Simulation summary

1. trigonal NiFeS (space group P-3m1, no. 164): rev-vdW-DF2 formation energy -0.20 eV atom⁻¹
2. Ti3ZrBi2P2 (space group P-6m2), at 10 GPa: DFT-PBEsol average volume per atom 17.7 Å^3/atom
3. tetragonal In₂RhV₅ (space group P-4m2, no. 115): DFT (r2SCAN) R at 589 nm 60.65 %, real refractive index (193 nm) 1.200
4. monoclinic AgCuY₂Se₄ (space group Pm, no. 6): DFT (r2SCAN) average volume per atom 24.7 Å^3/atom
5. monoclinic C₁₂H₁₂O₄ (space group C2/m, no. 12), under an applied pressure of 4.5 GPa: PET-OMat-S+D3(BJ) (machine-learned potential) average volume per atom 7.3 Å^3/atom; vs experiment: C12H12O4 (C2/m) at ambient pressure: volume = 9.20 Å³/atom (293 K, diffraction)
6. YSc2Ga2N5 (space group R3m): PET-OMAD-S (machine-learned potential) formation energy -1.22 eV atom⁻¹
7. orthorhombic Al₅B₂P₅As₂ (space group Imm2, no. 44): GFN1-xTB (tight binding) average volume per atom 18.7 Å^3/atom
8. hexagonal PdNiSrGe (space group P-6m2, no. 187): BEEF-vdW (remark: doubtful: it includes the strain energy of another functional's geometry) formation energy -0.49 eV atom⁻¹
9. Zn4TeSSe2 (space group Cm), +2.4% uniaxial strain along [010], other dimensions held: DFT (r2SCAN) E(ε) − E(0) 4.053 meV per atom, σ_uniaxial (tensile > 0) 2.360 GPa
10. 4H-ZnS: GW (G0W0@r2SCAN) theoretical Eg^dir 3.569 eV, median energy of optical excitations 7.712 eV; vs experiment: band gap = 3.85 eV (4H)
11. monoclinic SnCoPt (space group C2/m, no. 12): DFT-PBEsol average volume per atom 15.1 Å^3/atom
12. tetragonal Pt₅Ni₂RuTi₂ (space group P4/mmm, no. 123): DFT-PBEsol (remark: without LO-TO splitting) highest Γ-point phonon frequency 296 cm-1